Simulation summary

| Formula | Space group | System | observed | Method | Remark | Result |
|---|---|---|---|---|---|---|
| trigonal CdKSbCl6 | P312 | under biaxial strain of -1% in the (0001) plane | - | optPBE-vdW | - | average volume per atom 30.6 A^3/atom |
| tetragonal GaNiY2 | P4/mmm | - | - | rMS-RPBEl | - | DOS within ~0.2 eV of EF 0.576 states/eV per atom |
| LuCuO2 | R-3m | - | - | BLYP | - | ΔHf -2.54 eV/atom |
| orthorhombic Rh2W3Ta | Cmmm | - | - | r2SCAN | - | theoretical density 16.82 g/cm3; mean nearest-neighbour (NN) spacing 2.671 angstrom; a-axis length 3.587 angstrom; unit-cell parameter b 4.177 angstrom; cell length c 12.36 angstrom; avg. NN distance at the Rh site (14 neighbors) 2.888 angstrom |
| orthorhombic Sn2F3Cl | Cmcm | - | - | PET-MAD-S 1.6 (machine-learned potential) | - | lowest optical-branch frequency at the BZ center (negative for an imaginary mode) -56.00 cm⁻¹ |
| Y6Al5InO18 | Cm | - | - | HSE06 | - | theoretical bandgap energy 4.96 eV |
| trigonal TiZrHfS6 | P312 | - | - | BEEF-vdW | - | ΔHf -1.53 eV/atom |
| rhombohedral CuBa2O2F | R-3m | - | - | PBEsol | - | bulk modulus B0 51 GPa |
| rhombohedral potassium hexafluoroantimonate | R-3 | - | - | PBEsol | without LO-TO splitting | highest phonon wavenumber at q = 0 (without LO–TO splitting) 615 cm⁻¹ |
| PdPtH6 | R-3 | - | - | HSE06 | - | elastic stiffness constant C33 64.44 GPa; elastic stiffness constant C44 17.84 GPa; νH 0.221; longitudinal wave speed cL in a polycrystal 2.661 km s⁻¹; transverse sound velocity vt of the polycrystalline aggregate 1.593 km s⁻¹; θD from the mean sound velocity 255.1 K |
| MgGa4As4Se | R3m | on the lattice of MgAl4As4Se | - | HSE06 | - | theoretical bandgap energy 1.11 eV |
| tetragonal germanium | P4_32_12 | +3% equibiaxial strain in (001), other strain components zero | - | Tersoff (force field) | - | ΔE vs. the undeformed cell 15.00 meV per atom; avg. in-plane stress (+ = tension) 3.520 GPa |
| BeCdSeTe | Pmm2 | +1.5% biaxial strain in the (100) plane | - | optPBE-vdW | - | average volume per atom 26.7 A^3/atom |
| monoclinic ordered AlP0.5As0.5 | P2_1/m | - | - | GAM | doubtful | one-third of the trace of the high-frequency dielectric tensor 11.18; n_avg (long-wavelength limit, mean over directions) 3.343 |
| rhombohedral IrKSe2 | R3m | - | - | HSE06 | - | theoretical lowest direct band-gap energy E_dir 2.080 eV; hole effective mass (harmonic mean over directions) 0.993 m_e |
| cubic Al2CuIr | Fm-3m | - | - | PET-OMat-S (machine-learned potential) | - | bulk modulus B0 168 GPa |
| monoclinic ordered Bi2Te2Se0.5S0.5 | P2/m | - | - | r2SCAN+D3(BJ) | - | hole effective mass (harmonic mean over directions) 0.195 m_e; max. Γ phonon freq. (computed cell) 184.3 cm⁻¹; Bi2Te2Se–Bi2Te2S mixing energy (R-3m endmembers as reference) 2.276 meV per atom |
| cubic Ti4O | Pm-3m | - | - | PBEsol | - | lowest optical-branch frequency at the BZ center (negative for an imaginary mode) 207.4 cm⁻¹; electron-phonon coupling strength λ 0.401; electron mean free path at 300 K 4.274 nm |
| 211 MAX phase AlZr2C | - | - | - | r2SCAN | - | room-temperature resistivity 22.7 uOhm cm |
| orthorhombic NbTa2N3 | Ima2 | - | - | OFR2 | doubtful: it includes the strain energy of another functional's geometry | ΔHf -1.40 eV/atom |
| V2Cu3Zn | P4/mmm | - | - | PBEsol+SOC | - | DOS within ~0.2 eV of EF 0.890 states/eV per atom |
| β-Si3N4 | P63/m | -1% uniaxial strain along [0001] | unstrained Si3N4 (P63/m): volume = 10.40 Å³/atom (295 K, diffraction) | r2SCAN | - | average volume per atom 10.3 A^3/atom |
| SiGe3S4Se4 | P1 | - | - | HSE06 | - | average volume per atom 26.2 A^3/atom |
| rutile tin dioxide | P4_2/mnm | - | thermal conductivity = 30.3 W/(m K) (ceramic, 311 K, 98% SnO2, bulk density 6.62 g/cm3), thermal conductivity = 55 W/(m K) (rutile, in the basal plane), thermal conductivity = 98 W/(m K) (along c, 300 K) | PBEsol | - | lowest optical-branch frequency at the BZ center (negative for an imaginary mode) 102.7 cm⁻¹; Tr(κL)/3 at 300 K 37.15 W/mK; κL perpendicular to c at 300 K 30.95 W/mK; c-axis component of the lattice thermal conductivity tensor at 300 K 49.53 W/mK; isotopically pure lattice thermal conductivity κ_pure at 300 K, averaged over x, y and z 39.14 W/mK |